crystal & symmetry & system & theory & result & observed \\
\hline
TaNbN2 & P-6 & - & MACE-MPA-0 (machine-learned potential) & lowest q = 0 optical phonon frequency ν$_{opt}$ (minus sign if imaginary) -41.79 cm⁻¹ & - \\
TiTa$_2$CN$_2$ & P-3m1 & - & PET-OMat-S (machine-learned potential) & incompressibility 284 GPa & - \\
NaSbSe2 & R-3m & - & HSE & calculated E$_g$ 1.2 eV & NaSbSe2 (Fm-3m): band gap = 1.3 eV (298 K, approximate) \\
Ca2NiB6O12 & R-3 & - & PBE+U & formation energy from the elements -2.8 eV per atom & - \\
GeTe & - & free-standing 2D crystal & GGA-PBE & CBM depth below vacuum 3.2 eV & - \\
Zn$_2$HfGeO$_6$ & R3 & - & GGA-PBEsol & density ρ 7.573 g/cm^3; ⟨d$_{NN}$⟩ 1.936 angstrom; unit-cell edge length a 5.138 angstrom & - \\
MoPt2-type VNi$_2$ & - & - & GGA-PBEsol & unit-cell edge length a 2.502 angstrom; length of lattice vector b 3.523 angstrom; length of lattice vector c 7.519 angstrom; density ρ 8.435 g/cm^3; ⟨d$_{NN}$⟩ 2.491 angstrom & a = 2.559, b = 3.549, c = 7.641 Å (diffraction, on the paper's own axes) \\
Y2SiGeO7 & Cm & -1% uniaxial strain along [010] & HSEsol & calculated minimum direct band gap 6.175 eV & - \\
MgZnO$_2$ & P3m1 & +3% biaxial strain in the (0001) plane, other dimensions held & GGA-PBEsol & strain-induced change in total energy 19.02 meV atom⁻¹; mean biaxial stress (tension positive) 8.280 GPa & - \\
3R-WS$_2$ & R3m & - & HSE06@PBE & calculated E$_g$ 1.5 eV & optical gap = 2.07 eV (3R) \\
Ag2Cd & I4/mmm & -1.5% biaxial strain in the (001) plane & GGA-PBEsol & relative change in the (001) interplanar spacing 2.147 % & - \\
ScFe$_6$Ge$_6$ & P6/mmm & - & GGA-PBE & volume per atom 14 Å^3/atom & volume = 13.66 Å³/atom (diffraction) \\